Simulation summary

## Ta3NbMo2C2N4 in Amm2
r²SCAN results
volume per atom: 11 Å³/atom

## BiScO3 (bismuth scandium oxide) in R-3
r²SCAN results
volume per atom: 14 Å³/atom
observed: BiScO3 (C2): volume = 13.73 Å³/atom (diffraction)

## WMo3S8 (tungsten molybdenum sulfide) in P6_3/mmc
HSE06+D3 results
volume per atom: 17 Å³/atom

## CaPt2AuB (calcium platinum gold boride) in I4mm
r²SCAN results
volume per atom: 16 Å³/atom

## La1 O4 Sb1 Si1 Th1 in Pbcm
r²SCAN results
volume per atom: 17 Å³/atom

## As2 Sb8 Zn13 in C2
r²SCAN results
volume per atom: 23 Å³/atom

## CrTiN2 (chromium titanium nitride) in I4_1/amd
r²SCAN results
volume per atom: 9 Å³/atom

## PtI2 in Pnnm
r²SCAN results
volume per atom: 36 Å³/atom

## TbScSe2 (terbium scandium selenide) in C2/m
r²SCAN results
volume per atom: 22 Å³/atom

## La3AlCO4 in P4/nmm
r²SCAN results
volume per atom: 17 Å³/atom

## Ag2AuRhS4 in Pbam
HSE06 results
volume per atom: 20 Å³/atom

## Na2ZnPbSn4 intermetallic in P1
r²SCAN results
volume per atom: 29 Å³/atom

## Li2SrSiTe4 in I-42m
r2SCAN+rVV10 results
volume per atom: 30 Å³/atom

## Si1 Sn4 Te5 in R3m
r2SCAN+rVV10 results
volume per atom: 30 Å³/atom

## ZnGeO3 in P1
r²SCAN results
volume per atom: 10 Å³/atom

## Be3AlN3 (beryllium aluminum nitride) in P6_3/mmc
HSE06 results
volume per atom: 7 Å³/atom

## Ni3Ga2Ge (nickel gallium germanide) in P6/mmm
r²SCAN results
volume per atom: 14 Å³/atom

## C1 N2 Zn1 in I-4m2
r2SCAN+rVV10 results
volume per atom: 13 Å³/atom
observed: C1 N2 Zn1 (I-42d): volume = 13.16 Å³/atom (293 K, diffraction)

## Ba6 Hf1 S6 Te4 in P-3
r2SCAN+rVV10 results
volume per atom: 32 Å³/atom

## 2H-NbS2 in P63/mmc
r2SCAN+rVV10 results
volume per atom: 20 Å³/atom

## ZrO (zirconium oxide) in C2/m
r²SCAN results
volume per atom: 14 Å³/atom
observed: ZrO (Fm-3m): volume = 12.33 Å³/atom (diffraction)

## Ca3Ag4I10 (calcium silver iodide) in P-1
r²SCAN results
volume per atom: 40 Å³/atom

## kesterite-type Ag2ZnGeSe4
r²SCAN results
volume per atom: 25 Å³/atom

## delafossite CuBO2
r2SCANh results
volume per atom: 7 Å³/atom

## Cu3 Nb1 S2 Te2 in Cmm2
r²SCAN results
volume per atom: 23 Å³/atom

## Li2CrTi9N12 (lithium chromium titanium nitride) in Cmmm
r²SCAN results
volume per atom: 9 Å³/atom

## As9 P2 Rb3 in Pbcn
r2SCAN+rVV10 results
volume per atom: 32 Å³/atom

## Br2 Cd1 Se4 Sn1 Ti1 in P3m1
r2SCAN+rVV10 results
volume per atom: 26 Å³/atom

## O1 S1 Ti1 in P2_13
r2SCAN+U results
volume per atom: 13 Å³/atom

## TlNi8F24 in Pm-3
r²SCAN results
volume per atom: 12 Å³/atom

## Hf3V4O16 (hafnium vanadium oxide) in P-1, spin polarization neglected
r2SCAN+U results
volume per atom: 12 Å³/atom

## Cd4 Ce1 Li1 P7 Sr4 in R3m
r²SCAN results
volume per atom: 24 Å³/atom